Y2C electride (space group R-3m) by r2SCAN+rVV10 → magnetization M 0.10 μ_B/atom
Heusler Ni₂TiGa by PBE+D3 → formation energy -0.58 eV/atom; vs measured: formation enthalpy -170 kJ/mol, or -0.4405 eV/atom (298 K, direct reaction calorimetry)
double perovskite barium nickel tungstate by r2SCAN → formation energy -2.62 eV/atom
Heusler Co₂TiSn (space group Fm3̄m, no. 225) by vdW-DF3-opt2 → formation energy -0.39 eV/atom; vs measured: formation enthalpy -154 kJ/mol (powder, 298 K, high-temperature direct synthesis calorimetry)
trigonal Cu₃Mg(OH)₆Cl₂ (space group P3̄m1, no. 164) by optB86b-vdW → calculated min. direct gap 0.89 eV
monoclinic zirconium tetrachloride (space group P2/c, no. 13) by r2SCAN+rVV10 → calculated min. direct gap 3.94 eV
NaMnF3 (space group Pnma) by r2SCAN+rVV10 → bulk modulus 70 GPa
tetragonal pentaniobium trisilicide (space group I4/mcm, no. 140) by revPBE+D3 → average volume per atom 15.4 Å³ per atom; vs measured: volume 15.91 Å³/atom (diffraction)
bromargyrite (silver bromide) by PET-MAD, harmonic, on a structure that the potential relaxed and DFT didn't (remark: without LO-TO splitting) → highest-frequency Γ mode without LO–TO splitting 79 cm⁻¹; vs measured: highest zone-centre phonon 85 cm⁻¹ (25 K, far-infrared reflection)
L21 Pd₂HfGa by PBE → cell length a 6.432 Å
α-SrSiO3 (space group C2/c) by HSEsol → formation energy -3.21 eV/atom; vs measured: formation enthalpy -390.4 kcal/mol, or -3.386 eV/atom (298 K)
cubic diamond (carbon), at the r2SCAN geometry by CAM-B3LYP → calculated energy band gap 8.66 eV; vs measured: band gap 5.5 eV (diamond, bulk)
orthorhombic lanthanum nickel carbide (space group Amm2, no. 38) by r2SCAN+rVV10 → longitudinal sound speed 6.22 km/s, v_T 3.56 km/s, θ_D 489 K; vs measured: Debye temperature 445 K (orthorhombic Amm2, calorimetric, low-temperature specific heat)
CaCu5-type LaNi5 (space group P6/mmm) by vdW-DF2 → magnetization M 0.24 μ_B/atom
zircon-type holmium orthovanadate by PBEsol → cell length a 7.077 Å, c 6.210 Å; vs measured: a = 7.121, c = 6.293 Å
Cs2MgSn3Se8 (space group P212121) by r2SCAN → average volume per atom 35.1 Å³ per atom; vs measured: volume 33.29 Å³/atom (293 K, diffraction)
orthorhombic lithium gallate (space group Pna2₁, no. 33), at the r2SCAN geometry by HSE06 → calculated energy band gap 5.08 eV; vs measured: band gap 5.6 eV (powder, optical band gap)
Ti₃GeC₂ MAX phase by MS2 (remark: without LO-TO splitting) → highest-frequency Γ mode without LO–TO splitting 682 cm⁻¹; vs measured: highest zone-centre phonon 664 cm⁻¹ (highest Raman-active mode, A1g, Raman spectroscopy)
alpha-sodium metavanadate (space group C2/c, no. 15) by PBE0 → average volume per atom 14.3 Å³ per atom; vs measured: NaVO3 (Cc): volume 13.74 Å³/atom (diffraction)
tetragonal SrCu₂O₂ (space group I4₁/amd, no. 141) by revPBE → average volume per atom 15.7 Å³ per atom
orthorhombic EuBiW₂O₉ (space group Pnma, no. 62) by PBE+D3 → magnetization M 0.46 μ_B/atom
rock-salt AgF (space group Fm-3m) by r2SCAN-L (remark: the same as without the splitting, since it is a metal in r²SCAN-L) → ω_max(Γ) with LO-TO splitting 184 cm⁻¹; vs measured: zone-centre LO phonon 9.6 THz (NaCl structure)
beta-gallium(II) sulfide (space group P6₃/mmc, no. 194) by optB86b-vdW → modulus of elasticity in shear (isotropic) 21.7 GPa, E_iso 53.7 GPa, effective isotropic Poisson ratio 0.239, single-crystal elastic constant C11 110 GPa, single-crystal elastic constant C12 28.7 GPa, single-crystal elastic constant C13 10.3 GPa; vs measured: C11 155 GPa (β, neutron scattering), C12 33 GPa (295 K, ultrasound), C13 15 GPa (β, single crystal, Brillouin scattering)
rock-salt TiN (space group Fm-3m) by optB86b-vdW → zone-centre transverse optical phonon frequency 528 cm⁻¹
chalcopyrite AgInS2 (space group I-42d) by AM05 → average volume per atom 24.1 Å³ per atom; vs measured: volume 24.16 Å³/atom (diffraction)
orthorhombic potassium triniobate (space group Cmcm, no. 63) by PBE (remark: the highest polar mode's) → zone-centre transverse optical phonon frequency 959 cm⁻¹
NZP-type RbTi₂(PO₄)₃ by optB88-vdW, Reuss's bound, as under hydrostatic pressure → bulk modulus 114 GPa; vs measured: bulk modulus 104 GPa (R-3c, single crystal, high-pressure single-crystal XRD)
BaPd(IO3)4 (space group P1) by PBE → average volume per atom 18.2 Å³ per atom; vs measured: volume 16.60 Å³/atom (293 K, diffraction)
scheelite-type calcium molybdate by LDA (remark: the highest polar mode's) → zone-centre transverse optical phonon frequency 800 cm⁻¹
monoclinic nickel diphosphide (space group C2/c, no. 15), at the r2SCAN geometry by PBE0 → calculated min. direct gap 2.10 eV; vs measured: optical gap 0.73 eV (298 K)
TiOCl (space group Pmmn) by r2SCAN0 → modulus of elasticity in shear (isotropic) 21.8 GPa, E_iso 52.8 GPa, effective isotropic Poisson ratio 0.212, single-crystal elastic constant C11 110 GPa, single-crystal elastic constant C12 31.8 GPa, single-crystal elastic constant C13 7.0 GPa
frankdicksonite (barium fluoride) by BEEF-vdW → formation energy -4.07 eV/atom; vs measured: formation enthalpy -1200 kJ/mol (298 K)